Computed values

According to r²SCAN+D3, orthorhombic antimony selenide [#62] has a volume of 27.7 Å³ per atom. In the lab, it shows a volume of 27.09 Å³/atom (diffraction).
According to LAK, SmPd2Al3 [P6/mmm] has a lattice constant a of 5.451 Å and a lattice constant c of 4.282 Å. In experiments on it, a = 5.397, c = 4.199 Å (single crystal, 20 K, single-crystal neutron diffraction).
According to PBE, EuZn$_2$P$_2$ [#164] has a spin moment of Eu of 6.72 μB.
According to PBE, potassium perchlorate (KClO$_4$) [#62] has an electronic permittivity of 2.16.